First-principles data

| compound | symmetry | functional | result | measured |
|---|---|---|---|---|
| GaGe14VO32 | Cm | r2SCAN+rVV10 | volume 9 Å³ per atom | - |
| Ni3NaO6 | Cmcm | r2SCAN+U | mass density 4.25 g/cm^3 | - |
| MgTlIO6 | P312 | r²SCAN | net magnetization 0.0 μB/atom | - |
| β-Ca2SiO4 | P21/c | r²SCAN | clamped-ion permittivity ε∞ computed with the r2SCAN functional 3.10 | - |
| zirconium(IV) nitride | P21/m | r²SCAN | volume 14 Å³ per atom | Zr3N4 (I-43d): volume = 10.94 Å³/atom (diffraction) |
| BiBaO2I | Cmcm | r²SCAN | volume 26 Å³ per atom | volume = 24.69 Å³/atom (diffraction) |
| PtU | Cmcm | r²SCAN | formation energy per atom -0.8 eV atom⁻¹ | - |
| TlKBr2 | R-3m | r2SCAN+rVV10 | calculated VBM–CBM gap 3.6 eV | - |